Calculated properties

PtAgCaGe2 [I-4m2] | r²SCAN | volume: 19.5 Å³ per atom
CaSr3N4H2 [P1] | r2SCAN+SOC | density of states within about 0.4 eV of the Fermi level: 0.368 states/eV per atom
TiZrSi2O8 [I-4m2] | r²SCAN | mean lattice thermal conductivity at 300 K: 10.18 W/(m K) | lattice thermal conductivity across the c axis at 300 K: 10.05 W/(m K) | lattice thermal conductivity along the c axis at 300 K: 10.44 W/(m K) | mean lattice thermal conductivity at 300 K with a single isotope of each element: 10.26 W/(m K)
AlW2C [P63/mmc] | PBEsol | volume: 13.1 Å³ per atom
BiBaAsO6 [P312], on the lattice of SrBiAsO6 | r2SCAN+D3(BJ) | lowest optical phonon at the zone centre (negative if imaginary): 67.24 cm⁻¹ | mean electronic relative permittivity: 3.898 | long-wavelength refractive index (mean over directions): 1.974 | birefringence (extraordinary less ordinary index): -0.261
Ba4SSe3 [R-3m] | r²SCAN (remark: without LO-TO splitting) | highest zone-center phonon frequency: 213 cm⁻¹
Rh3SmC [Pm-3m] | PBEsol | volume: 14.3 Å³ per atom
PdAuNb [Cmme] | PBEsol (remark: doubtful: it relaxed to a cell whose proportions differ from the given one's by over 8%; without LO-TO splitting) | highest zone-center phonon frequency: 247 cm⁻¹
CuInS2 [P3m1] | PBEsol | volume: 18.9 Å³ per atom [observed: CuInS2 (I-42d): volume 21.22 Å³/atom (diffraction)]
A15 IrV3, +0.75% shear strain between [001] and [110] | PET-OMat-S (machine-learned potential) (remark: doubtful: the differences between the cells may be largely numerical noise or rounding; without LO-TO splitting) | highest zone-center phonon frequency: 332 cm⁻¹
Cu3Na2KP2 [R-3m] | TASK | calculated band gap: 0.95 eV
Rh2LaGeP [I4mm] | optB88-vdW | volume: 17.9 Å³ per atom
Nb2CoPd3 [C2] | r²SCAN | bulk modulus: 209 GPa
Zn7S2Se2Te3 [C2/m], on the lattice of Sn7S2Se2Te3 | r²SCAN (remark: without LO-TO splitting) | highest zone-center phonon frequency: 371 cm⁻¹
Pd4Ru3CoSi4 [I-42m] | HSE06 | net magnetic moment: 0.38 μB per atom
Y4GeO8 [C2/m] | MACE-MPA-0 (machine-learned potential) (remark: without LO-TO splitting) | highest zone-center phonon frequency: 718 cm⁻¹
TlAsSe2 [R3m] | r2SCAN+SOC (remark: doubtful) | mean electron effective mass: 0.22 electron masses
Sc4Al3N7 [R3m] | r²SCAN | density: 4.238 g/cm³ | mean distance to the nearest neighbour: 2.141 Å | lattice constant a: 3.054 Å | lattice constant c: 52.21 Å | mean distance from the Al site to its 6 nearest neighbours: 2.098 Å
InScSb2Se6 [R3m] | r2SCAN+rVV10 | volume: 26.1 Å³ per atom
Nb2O5 [C2/m] | r²SCAN | lowest optical phonon at the zone centre (negative if imaginary): 86.77 cm⁻¹ | mean electronic relative permittivity: 3.977 | long-wavelength refractive index (mean over directions): 1.994 [observed: Nb2O5 (B, C2/c): refractive index 2.64 (at 632.8 nm)]
antiperovskite Sr3PbO [Pm-3m] | PBEsol | lowest optical phonon at the zone centre (negative if imaginary): 72.23 cm⁻¹
Bi2Sb2SSeTe4 [Cm] | HSE06+D3(BJ) | calculated band gap: 0.82 eV
low-pressure Mg3BN3, -1.5% uniaxial strain along [1-100] | PBEsol (remark: doubtful) | mean electronic relative permittivity: 4.222 | long-wavelength refractive index (mean over directions): 2.055
ZrS2 [R-3m], -1% biaxial strain in the (0001) plane | PET-OMAD-S+D3(BJ) (machine-learned potential) | energy relative to the unstrained cell: 2.077 meV/atom | mean in-plane stress, positive in tension: -1.669 GPa
chalcopyrite GaInP2 | PET-OMAD-S (machine-learned potential) | formation energy: -0.29 eV per atom
VSnS2Se2 [P-3m1] | LDA (remark: doubtful: it includes the strain energy of another functional's geometry) | formation energy: -0.55 eV per atom
Al3V4 [I4/mmm] | PET-OMat-S (machine-learned potential) (remark: without LO-TO splitting) | highest zone-center phonon frequency: 360 cm⁻¹
C2HgN2S2 [P21/c] | rVV10 | volume: 19.4 Å³ per atom [observed: C2HgN2S2 (C2/m): volume 20.12 Å³/atom (diffraction)]
In2AgAuO4 [P-6m2], at 4 GPa | LDA | volume: 13.8 Å³ per atom
Ti3SiN2 [P63/mmc] | PBEsol | bulk modulus: 221 GPa
Ni2PdW [I-4m2] | MACE-MPA-0 (machine-learned potential) | elastic constant C44: 126.7 GPa | Poisson's ratio (Hill average): 0.331 | longitudinal speed of sound in a polycrystal: 5.294 km/s | transverse speed of sound in a polycrystal: 2.663 km/s | elastic Debye temperature: 377.1 K
AlAgSe2 [P3m1], -0.75% uniaxial strain along [1-100] | CHGNet 0.3.0 (machine-learned potential) | energy relative to the unstrained cell: 0.150 meV/atom | uniaxial stress, positive in tension: -0.237 GPa